First-principles data

cubic NbP<sub>2</sub>O<sub>7</sub> in No. 205 by DFT (LDA) (remark: doubtful: it includes the strain energy of another functional's geometry) -> ΔE<sub>f</sub> -2.52 eV per atom
monoclinic ordered Cd<sub>0.8</sub>Hg<sub>0.2</sub>Te<sub>0.2</sub>Se<sub>0.8</sub> in No. 8 by DFT (r2SCAN) -> ΔE<sub>f</sub> -0.60 eV per atom
rhombohedral ordered In<sub>0.4</sub>Ga<sub>0.2</sub>Al<sub>0.4</sub>As in No. 160 by DFT-PBEsol -> ΔE<sub>f</sub> -0.29 eV per atom
monoclinic ordered Nb<sub>0.5</sub>Ta<sub>0.5</sub>O<sub>2</sub> in No. 8 by SevenNet-l3i5 (machine-learned potential) (remark: doubtful: it includes the strain energy of another functional's geometry) -> ΔE<sub>f</sub> -2.20 eV per atom
tetragonal YPd<sub>2</sub>Sb<sub>2</sub> in No. 129 by DFT-PBEsol (remark: doubtful: it includes the strain energy of another functional's geometry) -> ΔE<sub>f</sub> -0.67 eV per atom
orthorhombic Sb<sub>2</sub>O<sub>3</sub> in No. 56 by DFT-PBEsol -> ΔE<sub>f</sub> -1.41 eV per atom; vs experimental value: formation enthalpy -708.6 kJ/mol (valentinite, 298.15 K)
PbSbS2Br in C2/m by DFT-PBE (remark: doubtful: it includes the strain energy of another functional's geometry) -> ΔE<sub>f</sub> -0.53 eV per atom
rhombohedral Sc<sub>2</sub>O<sub>3</sub> in No. 167 by DFT-PBEsol -> ΔE<sub>f</sub> -3.63 eV per atom; vs experimental value: Sc2O3 (Ia-3): formation enthalpy -1908 kJ/mol (298 K, Kubaschewski thermochemical tables)
MnP-type IrSi in Pnma by DFT-PBE (remark: doubtful: it includes the strain energy of another functional's geometry) -> ΔE<sub>f</sub> -0.64 eV per atom; vs experimental value: formation enthalpy -127.6 kJ/mol (powder, high-temperature mixing calorimetry)
cubic PdS<sub>2</sub> by DFT-PBE -> ΔE<sub>f</sub> -0.20 eV per atom; vs experimental value: PdS2 (Pbca): formation enthalpy -81.2 kJ/mol (298 K)
parkerite-type Pd<sub>3</sub>Bi<sub>2</sub>Se<sub>2</sub> by RPBE -> ΔE<sub>f</sub> -0.35 eV per atom
tetragonal ordered Si<sub>2.5</sub>Ge<sub>0.5</sub>N<sub>4</sub> in No. 82 by PET-OMAD-S+D3(BJ) (machine-learned potential) -> ΔE<sub>f</sub> -1.10 eV per atom
trigonal ordered GaP<sub>0.5</sub>As<sub>0.5</sub> in No. 156 by DFT (LDA) -> ΔE<sub>f</sub> -0.33 eV per atom
orthorhombic ordered Hf<sub>0.2</sub>Ti<sub>0.8</sub>N in No. 71 by RPBE -> ΔE<sub>f</sub> -1.74 eV per atom
Cd3ZnSe2Te2 in Cm by rSCAN (remark: doubtful: it includes the strain energy of another functional's geometry) -> ΔE<sub>f</sub> -0.63 eV per atom
Ge3Si in P63mc by DFT (LDA) (remark: doubtful: it includes the strain energy of another functional's geometry) -> ΔE<sub>f</sub> 0.02 eV per atom
L12 PdPt<sub>3</sub> by DFT-PBE -> ΔE<sub>f</sub> -0.02 eV per atom
tetragonal K<sub>2</sub>PdBr<sub>4</sub> in No. 123 by PET-MAD-S 1.6 (machine-learned potential) -> ΔE<sub>f</sub> -1.46 eV per atom; vs experimental value: formation enthalpy -1.389 eV/atom (298.15 K, National Bureau of Standards selected thermochemical value)
rhombohedral LuY in No. 166 by MACE-MPA-0 (machine-learned potential) -> ΔE<sub>f</sub> 0.04 eV per atom
orthorhombic PdNiSi<sub>2</sub> in No. 59 by DFT-PBEsol -> ΔE<sub>f</sub> -0.53 eV per atom
Mo3Co3Ge2Si2 in Pm by DFT (r2SCAN) -> ΔE<sub>f</sub> -0.09 eV per atom
orpiment (As<sub>2</sub>S<sub>3</sub>), nanosheet, thickness 1 layer by PET-OMat-S (machine-learned potential) (remark: doubtful: it includes the strain energy of another functional's geometry) -> ΔE<sub>f</sub> -0.13 eV per atom
CoCu in R-3m by DFT-PBEsol -> ΔE<sub>f</sub> 0.15 eV per atom
orthorhombic ordered Ba<sub>0.5</sub>Sr<sub>0.5</sub>PbO<sub>3</sub> in No. 44 by SCAN (remark: doubtful: it includes the strain energy of another functional's geometry) -> ΔE<sub>f</sub> -1.90 eV per atom